First-principles data

Rb2Ge2Br3I3 (space group Cm)
functional: DFT-PBEsol
calculated density: 4.205 g/cc
mean nearest-neighbor separation: 2.905 Å
a: 8.109 Å
unit-cell edge length b: 8.037 Å
c: 11.35 Å
angle between the a and c axes of the conventional cell: 91.28 °

Sr2BiTaO6 (space group Pmm2)
functional: rev-vdW-DF2
calculated density: 6.519 g/cc
mean nearest-neighbor separation: 2.103 Å
a: 3.984 Å
unit-cell edge length b: 7.763 Å
c: 5.444 Å
average Sr-site bond length (6 nearest neighbors): 2.697 Å

Mg3HgTe4 (space group R3m)
functional: DFT-PBEsol
calculated density: 4.827 g/cc
mean nearest-neighbor separation: 2.793 Å
a: 4.579 Å
c: 44.56 Å
average Mg-site bond length (4 nearest neighbors): 2.791 Å

Nb5Co11 (space group P4mm)
functional: DFT-PBEsol
calculated density: 9.555 g/cc
mean nearest-neighbor separation: 2.532 Å
a: 3.680 Å
c: 14.28 Å
average Nb-site bond length (12 nearest neighbors): 2.590 Å

ZnSnS2 (space group P4mm)
functional: rev-vdW-DF2
calculated density: 4.585 g/cc
mean nearest-neighbor separation: 2.509 Å
a: 4.819 Å
average Zn-site bond length (4 nearest neighbors): 2.414 Å

BaSc2SnO6 (space group P4/mmm)
functional: DFT-PBEsol
calculated density: 5.442 g/cc
mean nearest-neighbor separation: 2.180 Å
a: 4.080 Å
c: 8.101 Å
average Sc-site bond length (6 nearest neighbors): 2.041 Å

L12-ordered CuAu3
functional: DFT-PBEsol
calculated density: 17.33 g/cc
mean nearest-neighbor separation: 2.809 Å
a: 3.973 Å
average Cu-site bond length (12 nearest neighbors): 2.809 Å
experiment: a = 3.985 Å (cP4)

TiMoRu2 (space group P4/mmm)
functional: DFT-PBEsol
calculated density: 10.08 g/cc
mean nearest-neighbor separation: 2.619 Å
a: 2.959 Å
c: 6.513 Å
average Mo-site bond length (14 nearest neighbors): 2.865 Å

S3Cl2 (space group P21/c)
functional: r2SCAN+D3(BJ)
calculated density: 2.372 g/cc
mean nearest-neighbor separation: 2.095 Å
a: 6.812 Å
unit-cell edge length b: 7.459 Å
c: 10.46 Å
angle between the a and c axes of the conventional cell: 118.3 °

Mg4TeSSe2 (space group Pm)
functional: DFT-PBEsol
calculated density: 3.219 g/cc
mean nearest-neighbor separation: 2.534 Å
a: 6.823 Å
unit-cell edge length b: 4.246 Å
c: 7.386 Å
angle between the a and c axes of the conventional cell: 90.01 °

Rb4Ca3CdCl12 (space group Im-3m), +1.5% uniaxial strain parallel to [001]
functional: DFT (LDA)
calculated density: 2.943 g/cc
mean nearest-neighbor separation: 2.798 Å
minimum first-shell coordination distance d_min of Cd: 2.548 Å
first-shell Cd bond distance (max.): 2.599 Å
average transverse strain: -0.229 %

ordered CdS0.75Se0.25 (space group P3m1)
functional: DFT-PBEsol
calculated density: 5.081 g/cc
mean nearest-neighbor separation: 2.535 Å
a: 4.165 Å
c: 27.19 Å
average Cd-site bond length (4 nearest neighbors): 2.551 Å

Y2GaAlN4 (space group P3m1)
functional: DFT-PBE
calculated density: 4.633 g/cc
mean nearest-neighbor separation: 2.018 Å
a: 3.524 Å
c: 11.02 Å
average Y-site bond length (4 nearest neighbors): 2.211 Å

SnW3O8 (space group R-3)
functional: DFT-PBEsol
calculated density: 9.609 g/cc
mean nearest-neighbor separation: 2.008 Å
a: 7.374 Å
c: 8.788 Å
average W-site bond length (6 nearest neighbors): 1.995 Å

HfZrWSe6 (space group P3m1)
functional: rev-vdW-DF2
calculated density: 7.381 g/cc
mean nearest-neighbor separation: 2.640 Å
a: 3.621 Å
c: 18.37 Å
average W-site bond length (6 nearest neighbors): 2.599 Å

Ta5Al2C3 (space group R-3m)
functional: DFT-PBE
calculated density: 11.94 g/cc
mean nearest-neighbor separation: 2.326 Å
a: 3.103 Å
c: 49.80 Å
mean distance between the Ta site and its first-shell neighbors: 2.199 Å

HfSiC2 (space group R3m)
functional: DFT-PBE
calculated density: 7.211 g/cc
mean nearest-neighbor separation: 1.976 Å
a: 3.310 Å
c: 16.79 Å
average Hf-site bond length (4 nearest neighbors): 2.137 Å

LuYAl2O6 (space group Fm-3m)
functional: DFT-PBEsol
calculated density: 7.021 g/cc
mean nearest-neighbor separation: 1.980 Å
a: 7.315 Å
average Lu-site bond length (12 nearest neighbors): 2.586 Å

GeSnS3Se (space group P3m1)
functional: PBE+D3(BJ)
calculated density: 4.679 g/cc
mean nearest-neighbor separation: 2.534 Å
a: 3.589 Å
c: 11.66 Å
average Ge-site bond length (6 nearest neighbors): 2.519 Å

Ba2ZrSnO6 (space group Fm-3m)
functional: DFT-PBEsol
calculated density: 6.742 g/cc
mean nearest-neighbor separation: 2.244 Å
a: 8.301 Å
average Ba-site bond length (8 nearest neighbors): 2.935 Å

SnCO4 (space group C2)
functional: DFT-PBE
calculated density: 3.084 g/cc
mean nearest-neighbor separation: 1.560 Å
a: 10.67 Å
unit-cell edge length b: 6.146 Å
c: 6.394 Å
angle between the a and c axes of the conventional cell: 90.85 °

Cs3NiCl5 (space group I4/mcm)
functional: DFT-PBEsol
calculated density: 3.529 g/cc
mean nearest-neighbor separation: 2.756 Å
a: 9.027 Å
c: 14.66 Å
average Ni-site bond length (4 nearest neighbors): 2.209 Å
experiment: a = 9.224, c = 14.551 Å (293 K, X-ray diffraction)

Mg3CdZn2Te6 (space group P3m1)
functional: DFT-PBEsol
calculated density: 4.725 g/cc
mean nearest-neighbor separation: 2.711 Å
a: 4.462 Å
c: 22.05 Å
average Te-site bond length (4 nearest neighbors): 2.741 Å

Ga2AlSb3 (space group Imm2)
functional: DFT-PBE
calculated density: 4.888 g/cc
mean nearest-neighbor separation: 2.691 Å
a: 4.406 Å
unit-cell edge length b: 13.20 Å
c: 6.212 Å
average Sb-site bond length (4 nearest neighbors): 2.694 Å